Calculated properties

NaNbS2 (P-6m2), -2% isotropic strain within the (0001) plane by HSE06 → V/N 17.2 Å^3/atom [experimental value: unstrained NaNbS2 (P63/mmc): volume 17.81 Å³/atom (diffraction)]
Ag4AuSnSb2 (P-4m2) by r2SCAN → electronic DOS in a window of about ±0.2 eV centered on the Fermi energy 0.314 states/eV per atom
Ca3Re2O7 (I4/mmm) by r2SCAN+rVV10 → electronic DOS in a window of about ±0.4 eV centered on the Fermi energy 0.360 states/eV per atom
Ba2SrRuO6 (R-3) by MACE-MPA-0 (machine-learned potential) → V/N 16.1 Å^3/atom
C14 Laves phase TiCr2, at a pressure of 9 GPa by r2SCAN → electronic DOS in a window of about ±0.4 eV centered on the Fermi energy 0.645 states/eV per atom
EuHg (Pm-3m), initial structure: Pnma by r2SCAN → net magnetization 3.54 μB per atom
Ti5Si (R32), at 2.5 GPa by v2-sregTM → electronic DOS in a window of about ±0.2 eV centered on the Fermi energy 0.878 states/eV per atom
NbW5Mo (Fmm2), -1% isotropic strain within the (010) plane by PET-OMat-S (machine-learned potential) → E_strained − E_unstrained 4.676 meV/atom, mean in-plane stress σ_∥ (positive = tensile) -4.645 GPa
HfPdNiAl (F-43m) by SevenNet-0 (machine-learned potential) → V/N 15.3 Å^3/atom
RuFe2Al3 (P4/mmm) by r2SCAN (remark: doubtful: it relaxed to a cell whose proportions differ from the given one's by over 8%) → V/N 12.9 Å^3/atom
SrCu2GeSb2 (P-3m1), constrained to the SrCu2SnSb2 lattice by HSE06 → electronic DOS in a window of about ±0.2 eV centered on the Fermi energy 0.068 states/eV per atom, Voigt–Reuss–Hill shear modulus 19.60 GPa, E_Hill 50.69 GPa, elastic constant C11 89.84 GPa, elastic constant C12 40.25 GPa, elastic constant C13 26.47 GPa
SrAcFeO4 (I4mm), ↑↑↓ spin order by N12 → computed E_gap 0.00 eV
CrMn2AuN (P4/mmm) by PET-OMat-S (machine-learned potential) → elastic constant C44 66.89 GPa, ν_H 0.281, longitudinal wave speed c_L in a polycrystal 4.805 km s⁻¹, polycrystalline transverse sound velocity 2.653 km s⁻¹, Debye temperature (elastic) 379.3 K
ordered CdS0.2Se0.2Te0.6 (R3m), +3% isotropic strain within the (0001) plane by PET-OMat-S (machine-learned potential) → E_strained − E_unstrained 12.23 meV/atom, mean in-plane stress σ_∥ (positive = tensile) 1.922 GPa
C4H9PO4S (Pc) by LDA → computed E_gap 3.86 eV
ordered Mg0.125Hg0.5Zn0.375Te (P3m1) by PBEsol → E_f -0.30 eV atom⁻¹